Computed values

| compound | space group | case | method | remark | result | experimental value |
|---|---|---|---|---|---|---|
| Ge1 Hf2 O8 Si1 | No. 35 | constrained to the Hf2SnSiO8 lattice | mBJ | - | calculated minimum direct energy gap 4.256 eV | - |
| LuAlTa2O8 | P2/m | - | DFT-r2SCAN | doubtful: two programs disagree under PBEsol | mean κ_lat (T = 300 K) 7.699 W/m·K; average lattice thermal conductivity of the isotopically pure crystal at 300 K 7.701 W/m·K | - |
| InSb-IV | Cmcm | +2.4% uniaxial strain along [100], other dimensions held | DFT-PBEsol | without LO-TO splitting | highest Γ-point phonon frequency 134 1/cm | unstrained InSb (zinc blende, F-43m): highest zone-centre phonon 180 cm⁻¹ (Raman spectroscopy) |
| rocksalt YN | No. 225 | - | DFT-HSE06 | - | calculated electronic band gap 1.08 eV | band gap 1.5 eV |
| Al1 Ga3 P2 Sb2 | No. 35 | - | WC | - | calculated minimum direct energy gap 0.220 eV | - |
| Al1 Au2 Hf1 | No. 225 | - | N12 | - | ΔE_f -0.44 eV/atom | - |
| Nb10SnPb | C2/m | -2.25% uniaxial strain along [100] | DFT-HSE06 | - | DOS within ~0.4 eV of E_F 0.632 states/eV per atom; strain energy E_s 4.143 meV atom⁻¹; σ_uniaxial (tensile > 0) -3.025 GPa | - |
| Hf1 Ir2 Zn1 | No. 225 | - | HISS | - | DOS within ~0.2 eV of E_F 0.043 states/eV per atom | - |
| BaPdSnSi2 | I4mm | - | DFT-r2SCAN | - | a 4.618 angstrom; cell parameter along the c axis 10.56 angstrom; ρ_calc 6.175 g/cm^3; mean nearest-neighbour distance 2.738 angstrom; minimum first-shell coordination distance d_min of Sn 2.789 angstrom; longest Sn bond length in the first coordination shell 2.804 angstrom | - |
| Ag2 Cd1 S2 Si1 Te2 | No. 42 | - | DFT-HSE06 | - | V/N 26.9 Å^3/atom | - |
| In3 Pd2 Pt1 | No. 164 | - | DFT-HSE06 | - | lowest zone-center optical phonon frequency (negative if imaginary) 46.45 1/cm | - |
| BaSr | Pm-3m | - | DFT-HSE06 | - | DOS within ~0.2 eV of E_F 1.319 states/eV per atom; mean carrier speed at the Fermi energy 2.701 10⁵ m/s | - |
| Cu1 In1 Pd1 | No. 12 | constrained to the PtPdIn lattice | DFT-r2SCAN | - | calculated electronic band gap 0.00 eV | - |
| Mg2 Pt2 Y1 | No. 139 | - | AM05 | - | V/N 19.5 Å^3/atom | - |
| Ca3 S8 Si1 Sr3 | No. 166 | - | r²SCAN+rVV10 | - | hole effective mass (harmonic mean over directions) 0.631 m_0 | - |
| Mg2HgZn2Se5 | I-4m2 | at 0.5 GPa | HISS+SOC | - | calculated electronic band gap 2.18 eV | - |